DFT results

## BaAg4Sb2 (space group P4_2/mnm)
HSE06 results
DOS within ~0.4 eV of E_F: 0.167 states/eV per atom

## TiNi4Cu (space group F-43m), Ag_Cu defect, 1 out of 4
r2SCAN results
DOS within ~0.4 eV of E_F: 0.701 states/eV per atom

## Hf2CrB6 (space group P-31m), Ti_Hf defect, 1 out of 6
HSE06 results
DOS within ~0.4 eV of E_F: 0.140 states/eV per atom
spin polarization around the Fermi energy: 41.16 %
net μ_spin per cell: 7.36 μ_B
maximum site-projected spin moment: 2.724 μ_B

## ordered In0.5Al0.5P0.5Sb0.5 (space group P2_1/m), neutral Vac_Al defect, supercell of 32 atoms
HSEsol results
DOS within ~0.4 eV of E_F: 0.275 states/eV per atom

## NpP (space group Fm-3m)
PBEsol results
DOS within ~0.4 eV of E_F: 2.951 states/eV per atom
spin polarization around the Fermi energy: 84.71 %
maximum site-projected spin moment: 3.128 μ_B
lab value: ordered moment 2.3 μB (NaCl type, for Np, larger of two moments in 3+3- structure)

## γ′-Co4N
optB86b-vdW results
DOS within ~0.4 eV of E_F: 1.264 states/eV per atom
spin polarization around the Fermi energy: -70.70 %
maximum site-projected spin moment: 1.892 μ_B
lab value: Co4N (Pm-3m): ordered moment 1.75 μB (film, for Co, 17 K, polarised neutron reflectivity at 0.5 T)

## CuO (space group P4_2/mmc)
HSEsol results
DOS within ~0.4 eV of E_F: 0.376 states/eV per atom

## Ca2LaAlN (space group P4/mmm), neutral La_Ca defect, supercell of 30 atoms
HSE12 results
DOS within ~0.4 eV of E_F: 0.508 states/eV per atom

## Ti3Nb2VN6 (space group Pmm2), W substituting for Nb (site 1 of 2), 1 in 8
r2SCAN results
DOS within ~0.4 eV of E_F: 0.432 states/eV per atom
spin polarization around the Fermi energy: 7.66 %
net μ_spin per cell: 5.87 μ_B

## Ti6CoSb2 (space group P-62m), neutral Vac_Sb defect, supercell of 27 atoms
r2SCAN results
DOS within ~0.4 eV of E_F: 1.088 states/eV per atom

## LaPd2GeSb (space group Cmme), Pb_Ge defect, 1 out of 6
optB88-vdW results
DOS within ~0.4 eV of E_F: 0.461 states/eV per atom

## CaNb3O6 (space group Immm), Ta substituting for Nb (6-fold site), 1 in 12
HSE06 results
DOS within ~0.4 eV of E_F: 0.198 states/eV per atom

## Ba2Au4AgGa3 (space group P-4m2), Al_Ga defect (4-fold site), 1 out of 12
PBEsol results
DOS within ~0.4 eV of E_F: 0.489 states/eV per atom

## Cr (space group Im-3m)
OFR2 results
DOS within ~0.4 eV of E_F: 0.725 states/eV per atom

## PtRh2S4 (space group I41/amd)
PBEsol results
DOS within ~0.4 eV of E_F: 0.512 states/eV per atom

## Ca2PdAl3 (space group R-3m), Ge substituting for Al, 1 in 12
PBEsol results
DOS within ~0.4 eV of E_F: 0.481 states/eV per atom

## Ta4CoAl (space group P4/mcc), neutral Vac_Ta defect, supercell of 24 atoms
r2SCAN results
DOS within ~0.4 eV of E_F: 0.805 states/eV per atom

## La3Y2Sn3 (space group P6_3/mcm), neutral Y_i defect, supercell of 32 atoms
PBEsol results
DOS within ~0.4 eV of E_F: 0.974 states/eV per atom

## ordered Hf1.5Zr0.5Co (space group Pmc2_1)
BEEF-vdW results
DOS within ~0.4 eV of E_F: 0.800 states/eV per atom

## La2Au4GaSi3 (space group P-4m2)
r2SCAN results
DOS within ~0.4 eV of E_F: 0.338 states/eV per atom

## ScTi2Ru3 (space group P4/mmm), Pt substituting for Ru (next to 6 Ru and 8 Ti), 1 in 12
r2SCAN+rVV10 results
DOS within ~0.4 eV of E_F: 0.279 states/eV per atom

## Sr3Al2SnO9 (space group P-3m1), neutral Al vacancy, 45-atom cell
HSE06 results
DOS within ~0.4 eV of E_F: 0.475 states/eV per atom

## TaNbCu3Al3 (space group P4mm), Co substituting for Cu (next to 2 Al, 6 Cu, 2 Nb and 2 Ta), 1 in 12
SG4 results
DOS within ~0.4 eV of E_F: 0.589 states/eV per atom

## Sc5CO5 (space group C2/m), neutral Sc interstitial, 33-atom cell
HSE06 results
DOS within ~0.4 eV of E_F: 0.194 states/eV per atom